Measurements on Au (Fm-3m) at ambient pressure find a volume of 16.96 Å³/atom (diffraction). According to r2SCAN meta-GGA, Au (space group Fm-3m) (at 16 GPa) has a volume of 16.4 Å³/atom.
According to r2SCAN meta-GGA, LuNi2B2C (space group I4/mmm) (+1% biaxial strain in the (110) plane) has a volume of 10.6 Å³/atom.
According to PET-MAD-S 1.6 (machine-learned potential), As2 Ga3 P1 (space group P3m1) (+0.5% isotropic strain within the (0001) plane) has a volume of 22.1 Å³/atom.
According to PET-MAD-S 1.6 (machine-learned potential), Cd2 S1 Se1 (space group Pmc2_1) (Pmc21 ordering, 25% unlike pairs) has a volume of 27.0 Å³/atom.
At the PET-OMAD-S (machine-learned potential) level, ZrSnHf2Si2O12 (space group C2) (-3% uniaxial strain along [010]) shows a volume of 20.1 Å³/atom.
Experimentally, Fe (Im-3m) has a volume of 11.76 Å³/atom (298 K, diffraction). According to DFT (PBEsol), bcc Fe (space group Im-3m) has a volume of 10.9 Å³/atom.
Experiment gives PbCl2 (Pnma) a volume of 25.91 Å³/atom (diffraction). According to SevenNet-0 (machine-learned potential), cotunnite (PbCl2) has a volume of 28.1 Å³/atom.
At the r2SCAN meta-GGA level, In1 N2 Sc1 (space group P4/mmm) shows a volume of 12.1 Å³/atom.
At the PET-OMat-S (machine-learned potential) level, C1 Nb2 Si1 (space group R-3m) shows a volume of 14.4 Å³/atom.
In experiments on unstrained In1 Te1 (Fm-3m), the volume is 29.22 Å³/atom (diffraction). According to PET-MAD-S 1.6+D3(BJ) (machine-learned potential), In1 Te1 (space group P6_3/mmc) (-2.4% isotropic strain within the (0001) plane) has a volume of 34.2 Å³/atom.
According to MACE-MPA-0 (machine-learned potential), TaNbO5 (space group P2/m) (+0.75% biaxial strain in the (001) plane) (remark: doubtful: it relaxed to a cell whose proportions differ from the given one's by over 8%) has a volume of 17.7 Å³/atom.
According to DFT (PBE), Al2Ga2P3As (space group Pm) has a volume of 21.8 Å³/atom.
According to DFT (PBEsol), Al1 Ga1 In1 N3 (space group P3m1) has a volume of 12.4 Å³/atom.
At the DFT-LDA level, CdPbS2 (space group P4/mmm) (at 2 GPa) shows a volume of 21.6 Å³/atom.
At the LAK level, NaAgCl2 (space group R-3m) shows a volume of 22.3 Å³/atom.
As measured, unstrained ZnO (P63mc) has a volume of 11.90 Å³/atom (298 K, diffraction). At the WC level, ZnO (space group F-43m) (-3% biaxial strain in the (110) plane) shows a volume of 11.4 Å³/atom.